Q: What does r2SCAN give for Bi2In2PdAg in F222, no. 22 (remark: without LO-TO splitting)?
A: The highest optical phonon frequency at Γ is 145 cm^-1.

Task: estimate the PBEsol result for GaPtV in F-43m, no. 216 (remark: without LO-TO splitting).
Answer: highest optical phonon frequency at Γ 230 cm^-1

Q: What does r2SCAN give for zircon-type scandium vanadate in I4_1/amd, no. 141 (remark: without LO-TO splitting)?
A: The highest optical phonon frequency at Γ is 939 cm^-1.
Measurements on it find a highest zone-centre phonon of 914.2 cm⁻¹ (powder, Raman).

Q: What does r2SCAN give for Al3P2As in C222, no. 21 (at a pressure of 1.5 GPa) (remark: without LO-TO splitting)?
A: The highest optical phonon frequency at Γ is 455 cm^-1.

Task: estimate the SevenNet-l3i5 (machine-learned potential) result for Ag2CuTaTe4 in P-42m (remark: without LO-TO splitting).
Answer: highest optical phonon frequency at Γ 190 cm^-1

Q: What does PET-OMat-S (machine-learned potential) give for AlIn4N5 in R3m, no. 160 (remark: without LO-TO splitting)?
A: The highest optical phonon frequency at Γ is 717 cm^-1.

Task: estimate the HSE06 result for CuPtScMg in F-43m, no. 216 (remark: without LO-TO splitting).
Answer: highest optical phonon frequency at Γ 281 cm^-1

Q: What does MACE-MPA-0 (machine-learned potential) give for ZnPb5MgTe7 in R3m, no. 160 (with the lattice vectors of MgCd5ZnTe7) (remark: without LO-TO splitting)?
A: The highest optical phonon frequency at Γ is 253 cm^-1.

Q: What does PBEsol give for Ir2NbTiCa in I-4m2, no. 119 (remark: without LO-TO splitting)?
A: The highest optical phonon frequency at Γ is 281 cm^-1.

Q: What does PET-OMAD-S (machine-learned potential) give for Zr6Ta3Ir2Rh in Cmmm (remark: without LO-TO splitting)?
A: The highest optical phonon frequency at Γ is 209 cm^-1.

Task: estimate the PBEsol result for Au3Sc2Ca in P4/mmm, no. 123 (remark: without LO-TO splitting).
Answer: highest optical phonon frequency at Γ 231 cm^-1

Task: estimate the r2SCAN result for AlMn2Ge in I4mm, no. 107 (+2% uniaxial strain parallel to [110]) (remark: without LO-TO splitting).
Answer: highest optical phonon frequency at Γ 435 cm^-1

Q: What does PBEsol give for Cd4BeMgSe2Te4 in C2, no. 5 (+2% [010] uniaxial strain, lateral dimensions fixed) (remark: without LO-TO splitting)?
A: The highest optical phonon frequency at Γ is 411 cm^-1.

Q: What does HSE06 give for Nb2TiHfGe2 in I4mm, no. 107 (remark: without LO-TO splitting)?
A: The highest optical phonon frequency at Γ is 306 cm^-1.

Q: What does PET-OMAD-S (machine-learned potential) give for GaMg3La4 in R-3m, no. 166 (at a pressure of 1 GPa) (remark: without LO-TO splitting)?
A: The highest optical phonon frequency at Γ is 206 cm^-1.

Q: What does PBEsol give for W2Co in Fmmm (remark: without LO-TO splitting)?
A: The highest optical phonon frequency at Γ is 239 cm^-1.

Q: What does SG4 give for GaPtSi in F-43m, no. 216 (remark: without LO-TO splitting)?
A: The highest optical phonon frequency at Γ is 241 cm^-1.

Q: What does r2SCAN give for MgCdTe2 in P4/mmm, no. 123 (remark: without LO-TO splitting)?
A: The highest optical phonon frequency at Γ is 141 cm^-1.

Task: estimate the HSE06 result for 2H-gold (-1% uniaxial strain parallel to [11-20]) (remark: doubtful: the k-mesh, or the interpolation on it, may be too coarse; without LO-TO splitting).
Answer: highest optical phonon frequency at Γ 142 cm^-1

Task: estimate the PBEsol result for CoVGe in P6_3/mmc, no. 194 (-2.4% (0001) biaxial strain, out-of-plane dimension fixed) (remark: without LO-TO splitting).
Answer: highest optical phonon frequency at Γ 340 cm^-1

Q: What does r2SCAN give for L21 AlCo2Nb (remark: without LO-TO splitting)?
A: The highest optical phonon frequency at Γ is 324 cm^-1.

Task: estimate the PBEsol result for cadmium silicon phosphide chalcopyrite (+2.4% uniaxial strain parallel to [110]) (remark: without LO-TO splitting).
Answer: highest optical phonon frequency at Γ 473 cm^-1

Task: estimate the PBEsol result for Cd4BeS5 in I-4, no. 82 (at a pressure of 0.5 GPa) (remark: without LO-TO splitting).
Answer: highest optical phonon frequency at Γ 506 cm^-1

Q: What does r2SCAN give for AlGa2N2As in P3m1, no. 156 (at a pressure of 2 GPa) (remark: without LO-TO splitting)?
A: The highest optical phonon frequency at Γ is 720 cm^-1.